DFT results

With DFT (r2SCAN), we obtain for ordered Ta<sub>0.5</sub>Nb<sub>2.5</sub>V<sub>2</sub> (Amm2) a density of states within about 0.4 eV of the Fermi energy of 1.440 states/eV per atom, a maximum zone-centre vibrational frequency of the computational cell of 239.5 cm-1 and a ΔH<sub>mix</sub> relative to Ta<sub>3</sub>V<sub>2</sub> (I4/mmm) and Nb<sub>3</sub>V<sub>2</sub> (I4/mmm) of 4.502 meV/atom.
With DFT-PBEsol, we obtain for LaPdSi (I4<sub>1</sub>md) (+1.5% uniaxial strain along [110]) a density of states within about 0.2 eV of the Fermi energy of 0.630 states/eV per atom, a strain energy per atom of 1.308 meV/atom and a σ (uniaxial, tension positive) of 1.311 GPa.
Calculations on BaLaCu<sub>2</sub>Zn<sub>2</sub> (P-3m1) with DFT-PBEsol (remark: without LO-TO splitting) yield a highest Γ-point phonon frequency of 161 cm-1.
With MACE-MPA-0 (machine-learned potential), we obtain for Ti<sub>2</sub>Pt<sub>2</sub>NiCuAl<sub>2</sub> (P-4m2) (-2% uniaxial strain along [001]) a min. optical phonon freq. at Γ (imag. as negative) of -66.52 cm-1.
Calculations on GaAl<sub>4</sub>BAs<sub>6</sub> (Cm) with r2SCANh+SOC yield a computed electronic band gap of 1.4 eV.
Calculations on Ti<sub>3</sub>RuAg<sub>4</sub> (P4/mmm) with r2SCAN+D3(BJ)-ATM yield a net magnetization of 0.1 μB/atom.
Calculations on PdCu2In (P4/mmm) with DFT-PBEsol yield an elastic modulus C<sub>13</sub> of 130.1 GPa, an elastic modulus C<sub>33</sub> of 168.4 GPa, an elastic modulus C<sub>44</sub> of 70.70 GPa, a ν<sub>H</sub> of 0.355, a polycrystalline longitudinal sound velocity of 4.565 km s⁻¹ and a transverse sound velocity v<sub>t</sub> of the polycrystalline aggregate of 2.163 km s⁻¹.
With TM, we obtain for CaGaAlSe<sub>4</sub> (Cmcm) an electron band mass of 0.46 mₑ.
With PET-MAD-S 1.6+D3(BJ) (machine-learned potential), we obtain for ZrSnSSe<sub>3</sub> (P3m1) (remark: without LO-TO splitting) a highest Γ-point phonon frequency of 301 cm-1.
With DFT (r2SCAN), we obtain for silicon carbide (SiC) (I2<sub>1</sub>2<sub>1</sub>2<sub>1</sub>) (at 15 GPa) an atomic volume of 10 Å^3/atom. Experimentally, SiC (27-layer polytype, R3m) at ambient pressure has a volume of 10.34 Å³/atom (diffraction).
With hybrid DFT (HSE06), we obtain for Ti<sub>6</sub>Mn<sub>3</sub>TlCd<sub>2</sub> (Cmmm) a ΔE<sub>f</sub> of 0.2 eV atom⁻¹.
With hybrid DFT (HSE06), we obtain for Rb2LiAlF6 (P-3m1) (-3% biaxial strain in the (11-20) plane, other dimensions held) a min. optical phonon freq. at Γ (imag. as negative) of 54.83 cm-1.